First-principles data

## WSSe [P3m1]
optB88-vdW results
calculated direct gap Eg,dir: 1.292 eV
observed: WSSe (alloy, P63/mmc): optical gap 1.77 eV (1 layer, micro-photoluminescence peak)

## molybdenum diselenide, nanosheet, uniaxially strained in-plane by +2.4%, normal to a shortest lattice vector
PBEsol results
calculated direct gap Eg,dir: 1.481 eV

## WZ aluminum arsenide
PBEsol results
calculated direct gap Eg,dir: 1.620 eV
observed: AlAs (cubic, F-43m): smallest direct gap 2.95 eV

## magnesium cadmium zinc oxide (MgCd2ZnO4) [Amm2]
r²SCAN+D4 results
calculated direct gap Eg,dir: 0.840 eV

## Al2CdSe2Te2 [C2]
PW91 results
calculated direct gap Eg,dir: 1.602 eV

## zincblende gallium(III) nitride
GW (G0W0@PBE) results
calculated direct gap Eg,dir: 2.631 eV
observed: band gap 3.28 eV (zincblende, 0 K)

## rhombohedral BTO
vdW-DF-cx results
calculated direct gap Eg,dir: 2.596 eV
observed: BaTiO3 (tetragonal, P4mm): smallest direct gap 3.05 eV (single crystal, 298 K, from k^2 extrapolation, optical absorption edge)

## antimony sulfide [C2/m]
GW (G0W0@PBE) results
calculated direct gap Eg,dir: 1.267 eV
observed: Sb2S3 (Pnma): smallest direct gap 1.72 eV (single crystal, direct, optical absorption)

## 2H-SiC [P63mc]
PBEsol results
calculated direct gap Eg,dir: 3.848 eV
observed: SiC (3C, F-43m): smallest direct gap 6.0 eV (298 K)

## ordered Sn0.1Si0.4Ge0.5 [I-4], -0.8% strain applied along the [001] axis
LDA results
calculated direct gap Eg,dir: 1.286 eV

## AlBAs2 [R3m]
PBEsol results
calculated direct gap Eg,dir: 0.437 eV

## SnSSe [P-3m1]
optB88-vdW results
calculated direct gap Eg,dir: 0.675 eV

## GaYInScN4 [P2/m], +0.8% strain applied along the [100] axis
GLLB-SC results
calculated direct gap Eg,dir: 0.924 eV

## BaSnN2C2S2Cl2 [Pm]
HSE06@PBE results
calculated direct gap Eg,dir: 3.696 eV

## zirconium orthosilicate [P-4m2]
LAK results
calculated direct gap Eg,dir: 3.175 eV

## InAgPCl [P3m1], biaxially strained by +1.5% in the (10-10) plane
HSE06@PBE results
calculated direct gap Eg,dir: 1.384 eV